Computed values

Formula; Space group; Case; lab value; Method; Remark; Result
tetragonal TiPbO3; P4mm; +1.5% uniaxial deformation along [110], cell otherwise fixed; -; GGA-PBEsol; -; "total energy per atom referenced to zero strain 2.257 meV/atom; σ (uniaxial, tension positive) 3.874 GPa"
B3AlP3As; Amm2; 4.5 GPa; -; rSCAN; -; volume per atom 14 Å3/atom
HfZrSi2O8; I-4; -; -; HSE; -; theoretical min. direct gap 6.313 eV
MnCuGdGe2; I-4m2; ε_biax = -3.6% in the (100) plane; -; DFT-LDA; -; net spin moment 2.0 Bohr magnetons per atom
InGaB2P3Sb; Cm; -; -; DFT-LDA; -; heat of formation 0.0 eV atom⁻¹
CuScLa2; P4mm; -; -; vdW-DF; -; volume per atom 28 Å3/atom
IrTiGe; F-43m; -; -; r²SCAN; -; "near-Fermi-level density of states (DOS, window half-width ≈ 0.4 eV) 1.071 states/eV per atom; Hill shear modulus 44.17 GPa; VRH-averaged elastic modulus E 122.3 GPa; c11 227.1 GPa; c12 151.5 GPa; c44 49.02 GPa"
TiAgNaRb2Se4; C222; -; -; r2SCAN+D3(BJ)-ATM; -; "reciprocal of the direction-averaged inverse hole effective mass 0.912 m_e; highest zone-center phonon frequency of the computed cell 333.8 cm⁻¹"
MgCa3As2N6; P1; -; -; GGA-PBEsol; -; heat of formation -0.7 eV atom⁻¹
Bi2InTe3SeCl; Cm; -; -; r²SCAN; -; heat of formation -0.5 eV atom⁻¹
V2TiSiC4; P3m1; -; -; HSE; -; "near-Fermi-level density of states (DOS, window half-width ≈ 0.2 eV) 0.268 states/eV per atom; Hill shear modulus 85.61 GPa; VRH-averaged elastic modulus E 226.4 GPa; c11 353.6 GPa; c12 144.3 GPa; c13 142.0 GPa"
ZnAgSc4; P4/mmm; -; -; MACE-MPA-0 (machine-learned potential); -; lowest ω_opt(Γ) (< 0 if imaginary) 68.72 cm⁻¹
KMg2GaO4; I-42m; -; -; r²SCAN; -; conduction-band effective mass 0.36 m_e
Y6C3Se2S; C2/m; -; -; GGA-PBEsol; -; heat of formation -1.3 eV atom⁻¹
Cu3N; P6322; on the lattice of Ni3N; -; r²SCAN; -; near-Fermi-level density of states (DOS, window half-width ≈ 0.2 eV) 0.333 states/eV per atom
Ni5Nb; Cmmm; -; -; r2SCAN+rVV10; -; heat of formation -0.2 eV atom⁻¹
rhombohedral Al4C3; -; +3.6% [0001]/[11-20] shear strain; -; PBEsol0; -; lowest ω_opt(Γ) (< 0 if imaginary) 172.5 cm⁻¹
C49 HfSi2; Cmcm; ε_biax = +1% in the (010) plane; unstrained HfSi2 (Cmcm): volume = 16.23 Å³/atom (diffraction); HSE; -; volume per atom 16 Å3/atom
GaInPoSe2; Cc; -; -; HSE; -; theoretical E_gap 1.9 eV
AgLaY; Cmcm; -; -; GGA-PBEsol; doubtful; "intraband plasma frequency ωp (isotropic average) 3.368 eV; direction-averaged ρλ 15.40 10⁻¹⁶ Ω m²"
ordered Hg0.75Mg0.25Se0.25Te0.75; Pmm2; -; -; HSE; -; volume per atom 33 Å3/atom
Ru2YGeSi; I4mm; -; -; PBEsol+DMFT; -; "long-time d-shell moment in the paramagnet (maximum over sites) 0.073 μ_B; maximum short-time (τ = 0) d-shell moment 1.436 μ_B; quasiparticle mass enhancement 1/Z 1.086"
ordered CdS0.25Se0.5Te0.25; R3m; -; -; HISS; -; "theoretical min. direct gap 1.174 eV; reciprocal of the direction-averaged inverse hole effective mass 0.329 m_e"
Ag2RhTi; I4/mmm; 1.5 GPa; -; PET-OMat-S (machine-learned potential); -; lowest ω_opt(Γ) (< 0 if imaginary) 96.85 cm⁻¹
MgSiF6; R-3; -; -; HSE03; -; "c33 104.8 GPa; c44 45.89 GPa; Voigt-Reuss-Hill Poisson ratio ν_VRH 0.015; longitudinal sound speed in the polycrystalline material 5.258 km/s; aggregate shear-wave velocity VS 3.690 km/s; elastic-constant Debye temperature TD 522.3 K"
RhV; Cmmm; -; -; r²SCAN; -; "crystallographic density Dx 9.546 g/cm^3; mean nearest-neighbor separation 2.481 Å; unit-cell edge length a 5.730 Å; unit-cell edge length b 6.693 Å; length of lattice vector c 2.792 Å; average distance from the Rh site to its 13 nearest neighbors 2.717 Å"
GaPbTlCl6; P3; -; -; r²SCAN; -; heat of formation -1.3 eV atom⁻¹
Na3YP2O8; C2/m; -; -; GGA-PBEsol; -; bulk modulus K 64 GPa
In2SrO4; C2; -; In2SrO4 (tunnel structure, Pnma): band gap = 3.6 eV; GGA-PBEsol; -; theoretical E_gap 1.3 eV
SiC; P3m1; +1.5% biaxial strain in the (11-20) plane; unstrained SiC (phase not stated): density = 3.21 g/cm³ (platelets); HSE; -; "unit-cell edge length a 3.105 Å; length of lattice vector c 12.76 Å; crystallographic density Dx 3.156 g/cm^3; mean nearest-neighbor separation 1.891 Å; shortest bond length from C to its first coordination sphere 1.890 Å; longest C–neighbour distance in the first coordination sphere 1.915 Å"
In3Nb5; Cmmm; -; -; HSE; -; lowest ω_opt(Γ) (< 0 if imaginary) 110.3 cm⁻¹
Na3PSe4; Pmn2_1; -; -; HSE; -; theoretical E_gap 2.9 eV